Simulation summary

Measurements on Ba2GdInTe5 (Cmc21) find a volume of 35.32 Å³/atom (153 K, diffraction). At the GGA-PBE level, Ba₂GdInTe₅ (barium gadolinium indium telluride) (Cmc2₁, #36) shows a volume per atom of 37.5 A^3/atom.

Measurements on BaCO3 (Pnma) find a volume of 15.22 Å³/atom (diffraction). According to r²SCAN, witherite (barium carbonate) (Pnma, #62) has a volume per atom of 15.3 A^3/atom.

In experiments on GdMnO3 (Pnma), the volume is 11.59 Å³/atom (diffraction). At the AM05 level, perovskite gadolinium manganite shows a volume per atom of 11.2 A^3/atom.

In experiments on Fe3Al2Si4 (Cmcm), the volume is 12.81 Å³/atom (293 K, diffraction). At the PET-OMat (a learned potential that was trained on PBE), at its own relaxed structure and not DFT's level, Fe3Al2Si4 (Cmcm) shows a volume per atom of 12.5 A^3/atom.

Experiment gives Mg3Al2Si3O12 (Ia-3d) a volume of 9.40 Å³/atom (diffraction). According to BLYP, pyrope garnet Mg₃Al₂Si₃O₁₂ has a volume per atom of 9.9 A^3/atom.

Experimentally, La4Ni3O10 (Cmce) has a volume of 12.16 Å³/atom (diffraction). According to r2SCAN+D4, orthorhombic Ruddlesden–Popper La-4310 (Cmce, #64) has a volume per atom of 12.1 A^3/atom.

At the LDA level, MAX-phase Ti₂GaN shows a volume per atom of 12.3 A^3/atom.

Experimentally, RhAs3 (Im-3) has a volume of 18.86 Å³/atom (diffraction). According to vdW-DF-cx, skutterudite rhodium triarsenide has a volume per atom of 19.0 A^3/atom.

As measured, MnO (Fm-3m) has a volume of 10.96 Å³/atom (diffraction). At the BLYP level, rock-salt MnO (Fm-3m) shows a volume per atom of 11.3 A^3/atom.

Measurements on FeCr2S4 (Fd-3m) find a volume of 17.83 Å³/atom (diffraction). According to HSEsol, spinel FeCr2S4 (Fd-3m) has a volume per atom of 17.5 A^3/atom.

When LaRu2 (Fd-3m) is measured, the volume is 19.05 Å³/atom (diffraction). At the vdW-DF2 level, C15 LaRu2 (Fd-3m) shows a volume per atom of 20.9 A^3/atom.

In the lab, Tm2S3 (Ia-3) shows a volume of 24.35 Å³/atom (diffraction). According to GGA-PBEsol, Tm2S3 (Ia-3) has a volume per atom of 23.7 A^3/atom.

According to HSEsol, Nb₄AlC₃ (niobium aluminum carbide) (P6₃/mmc, #194) has a volume per atom of 12.6 A^3/atom.

According to AM05, tantalum nickel sulfide (Cmcm, #63) (remark: it relaxed far from the starting structure) has a volume per atom of 32.6 A^3/atom.

According to GGA-PBEsol, chalcopyrite cadmium tin diphosphide (I-42d, #122) has a volume per atom of 25.1 A^3/atom.

Experiment gives TiPt (Pm-3m) a volume of 16.26 Å³/atom (diffraction). At the PBE+D3 level, B19 TiPt (Pmma) shows a volume per atom of 15.1 A^3/atom.